* zirconium beryllium silicide (ZrBeSi) (space group P63/mmc), (10-10) in-plane biaxial strain of +1.5%, no out-of-plane cell relaxation: DFT-r2SCAN average nearest-neighbor distance 2.383 angstrom, min. Zr–1NN distance 2.823 angstrom, largest Zr–ligand distance in the first coordination shell 2.853 angstrom
* WMoSe2Te2 (space group Pm), +1% uniaxial strain along [100]: DFT (LDA) electronic density of states near the Fermi level (within about 0.4 eV) 0.322 states/eV per atom
* hafnium titanium nitride (Hf4Ti3N7) (space group R-3m): DFT-PBEsol electronic density of states near the Fermi level (within about 0.4 eV) 0.345 states/eV per atom
* Ag-Cu-Sn compound Ag5CuSn2 (space group Pmm2), +3% uniaxial deformation along [100], cell otherwise fixed: DFT-r2SCAN electronic density of states near the Fermi level (within about 0.2 eV) 0.281 states/eV per atom, strain energy 6.062 meV per atom, applied uniaxial stress (σ > 0 for tension) 3.364 GPa
* titanium niobium oxide (TiNbO4) (space group Cmmm), under biaxial strain of +2% in the (001) plane: DFT-PBEsol lattice parameter a 6.753 angstrom, lattice parameter b 6.894 angstrom, length of lattice vector c 2.904 angstrom, volumetric mass density 5.030 g/cm³, average nearest-neighbor distance 1.998 angstrom, min. Nb–1NN distance 2.037 angstrom
* TiSi3O8 (space group P3m1), under biaxial strain of +1.5% in the (10-10) plane: rigid-ion Morse (force field) strain energy 4.535 meV per atom, half-trace of the in-plane stress tensor (compression negative) 3.121 GPa
* lithium hafnium oxide (Li8HfO6) (space group R-3), under biaxial strain of +1.6% in the (0001) plane: LDA (VWN) computed band gap 5.26 eV
* lithium indium lead oxide (LiInPb2O6) (space group Pmm2), with the lattice vectors of LiInSn2O6: DFT-PBEsol computed band gap 0.00 eV
* yttrium indium gallium nitride (YInGa2N4) (space group Pmmm), under an applied pressure of 15 GPa: r2SCAN+rVV10 (remark: doubtful) electronic density of states near the Fermi level (within about 0.2 eV) 0.058 states/eV per atom
* ReMo2S5Se, two-dimensional (2D) nanosheet: DFT-PBEsol (remark: doubtful) electron work function 3.98 eV
* Ca4PSbO (space group I4mm), under biaxial strain of +1.6% in the (001) plane: DFT (LDA) average electron effective mass 0.26 m₀
* SiGe (space group Ama2), +1.6% uniaxial deformation along [100], cell otherwise fixed: GFN1-xTB (tight binding) minimum optical phonon frequency ω_min at the Γ point (imaginary modes negative) 61.23 cm^-1
* La-Pd compound LaPd5 (space group P6/mmm): DFT-r2SCAN lattice parameter a 5.348 angstrom, length of lattice vector c 4.475 angstrom, volumetric mass density 10.05 g/cm³, average nearest-neighbor distance 2.758 angstrom, min. Pd–1NN distance 2.674 angstrom, largest Pd–ligand distance in the first coordination shell 2.718 angstrom [observed: a = 5.3, c = 4.431 Å (diffraction)]
* 3R-MoSSe (space group R3m), +2% uniaxial strain along [11-20]: vdW-DF2 volume 22.1 Å³ per atom
* SnCdCs2Br5Cl (space group Amm2): DFT-PBEsol volume 34.9 Å³ per atom
* Mo2SeS3, two-dimensional (2D) nanosheet, ε = +2.4% along the shortest lattice translation, zero transverse strain: DFT-PBEsol (remark: doubtful) harmonic mean of the directional hole effective masses 3.111 m₀
* SnSi2CGe2 (space group Imm2): TPSS volume 19.5 Å³ per atom
* tungsten rhenium oxide (WReO6), two-dimensional (2D) nanosheet: DFT-PBEsol electronic density of states near the Fermi level (within about 0.2 eV) 0.237 states/eV per atom
* GeSi9 (space group R3m): GFN1-xTB (tight binding) minimum optical phonon frequency ω_min at the Γ point (imaginary modes negative) 60.67 cm^-1
* niobium ruthenium iridium oxide (NbRu2IrO8) (space group Imm2), under an applied pressure of 5 GPa: r2SCAN+D3(BJ)-ATM electronic density of states near the Fermi level (within about 0.4 eV) 0.448 states/eV per atom
* strontium bismuth niobium oxide (Sr2BiNbO6) (space group Pmm2), with the lattice vectors of Ba2BiNbO6: MS2 (remark: doubtful) harmonic mean of the directional hole effective masses 1.032 m₀
* HfSi5N8 (space group I-4), uniaxially strained by +0.8% along [001]: GFN1-xTB (tight binding) strain energy 0.307 meV per atom, applied uniaxial stress (σ > 0 for tension) 1.113 GPa
* Mg3SeTe2 (space group P3m1), (0001) in-plane biaxial strain of +1%, no out-of-plane cell relaxation: r2SCAN+D4 computed lowest direct bandgap 2.511 eV
* cadmium hafnium titanium oxide (Cd2HfTiO6) (space group I4/m): DFT-PBE volumetric mass density 7.431 g/cm³, average nearest-neighbor distance 2.063 angstrom, lattice parameter a 5.566 angstrom, length of lattice vector c 7.894 angstrom, ⟨d⟩ from the Ti site to its 6 NNs 1.976 angstrom